First-principles data

tetragonal CuZn14InS16(112) (space group I-42m, tetragonal) | r²SCAN | surface energy per unit area 0.79 J m⁻²
tetragonal TaZnGa2 (space group P4/mmm, tetragonal) | PBEsol | volumetric mass density 10.60 g/cc | energy above the convex hull of competing phases 98 meV atom⁻¹ | electronic DOS g(E_F) 0.47 per eV per atom
tetragonal VFeRuAl (space group P4/nmm, tetragonal) | HSE06 | calculated lowest direct bandgap 0.44 eV | calculated band-gap energy (incl. SOC) 0.41 eV
trigonal Li2HfN2 (space group P-3m1, trigonal) | r²SCAN | volumetric mass density 7.41 g/cc | energy above the convex hull of competing phases -111 meV atom⁻¹ | cohesion energy 5.18 eV atom⁻¹
CrB-type niobium monoboride(131) | r²SCAN | surface energy per unit area 3.34 J m⁻²
tetragonal Ca2Ru2Al2B(001) (space group P4/mmm, tetragonal) | r²SCAN | surface energy per unit area 0.47 J m⁻²
trigonal Mg2CdS3 (space group P3m1, trigonal) | r²SCAN | formation energy per atom -1.35 eV atom⁻¹
rhombohedral YPt7O15F(10-11) (space group R3, rhombohedral) | r²SCAN | surface energy per unit area 1.22 J m⁻²
monoclinic Li2FeAlO4 (space group P2/m, monoclinic) | r2SCAN+U | total magnetic moment per atom 0.00 Bohr magnetons per atom
B37N35 (space group Pm) | r²SCAN | modulus of rigidity 85 GPa | elastic modulus (E) 205 GPa
L12 Pt3Sn (space group Pm-3m) | r²SCAN | formation energy per atom -0.39 eV atom⁻¹ [experiment: formation enthalpy = -200.8 kJ/mol (298 K, direct calorimetry)]
IrGe2 (space group Cmce) | r²SCAN | atomic volume 16.4 Å³/atom
tetragonal molybdenum(IV) oxide (space group I41/a, tetragonal) | r²SCAN | total magnetic moment per atom 0.00 Bohr magnetons per atom
tetragonal KCa2Y2ZrSb2Te2Cl (space group P4/nmm, tetragonal) | LDA | calculated E_gap 0.00 eV
monoclinic Li2HoYTe4 (space group P2/m, monoclinic) | r²SCAN | atomic volume 28.8 Å³/atom
trigonal RbLaSi2Te2O12 (space group P312, trigonal) | r2SCAN+rVV10 | volumetric mass density 4.94 g/cc | energy above the convex hull of competing phases 45 meV atom⁻¹ | cohesion energy 5.25 eV atom⁻¹
cubic KPbOF (space group F-43m, cubic) | r²SCAN | m*_DOS,e 2.36 m0 | hole density-of-states effective mass 34.87 m0 | averaged hole mass from the r2SCAN meta-GGA 33.63 m0 | smallest vertical gap to the next band up among states near the conduction band edge 0.58 eV | m*_e along the lightest axis 1.00 m0 | heaviest principal electron mass 1.00 m0
LiMn2Si2Te6 (space group P-31c) | r²SCAN | volumetric mass density 5.23 g/cc | energy above the convex hull of competing phases 52 meV atom⁻¹ | cohesion energy 3.21 eV atom⁻¹ | electronic DOS g(E_F) 0.25 per eV per atom
monoclinic LiCaZnSiC6 (space group Cm, monoclinic) | r²SCAN | atomic volume 12.9 Å³/atom
Ag3Sn5P6 (space group I-42m) | r²SCAN | modulus of rigidity 28 GPa | elastic modulus (E) 71 GPa
tetragonal MgBe3O4 (space group I-42m, tetragonal) | r²SCAN | formation energy per atom -2.84 eV atom⁻¹
triclinic Li7Ba6Cu3MgGe4Si2S24 (space group P1, triclinic), substitutional phosphorus on the sulfur site | the study of a defect (r2SCAN, against HSE06's band edges) | photon energy at the acceptor emission maximum 1.42 eV | defect formation enthalpy at mid-gap E_F under the growth conditions most favourable to the defect 1.36 eV
Ra3SnSi3Se (space group C2/m) | HSE06 | calculated E_gap 0.97 eV
orthorhombic RhIrO4 (space group Cmmm, orthorhombic) | r²SCAN | maximum local magnetic moment 0.18 μB | μ_0M_s 0.00 T | magnitude of the spin polarization at the Fermi level 0.00 % | energy gain of the FM state over the most stable alternative spin configuration -6 meV per magnetic atom
In2SnSe (space group I-42d), (111) surface | r2SCAN+rVV10 | surface energy per unit area 0.58 J m⁻²
triclinic FeAl10Mo9O30 (space group P1, triclinic) | r2SCAN+U | atomic volume 11.9 Å³/atom
cubic ScCo2As (space group Fm-3m, cubic), compare: mixture | LDA against the same mixture relaxed again | LDA energy relative to the mixture of competing phases 240 meV atom⁻¹
tetragonal HfCo4B4 (space group I41/acd, tetragonal) | r²SCAN | formation energy per atom -0.42 eV atom⁻¹
hexagonal ReBeCN (space group P63mc, hexagonal) | r²SCAN | high-frequency dielectric constant ε_∞ (r2SCAN) 12.53
tetragonal IrPt (space group P4/nmm, tetragonal) | revTPSS | formation energy per atom 0.02 eV atom⁻¹
orthorhombic SrGdO2F (space group Pnma, orthorhombic) | r²SCAN (remark: the magnetic order is undecided) | total magnetic moment per atom 0.00 Bohr magnetons per atom
CuTaO3 (space group P21/c), (100) surface | r2SCAN+U+rVV10 | surface energy per unit area 1.26 J m⁻²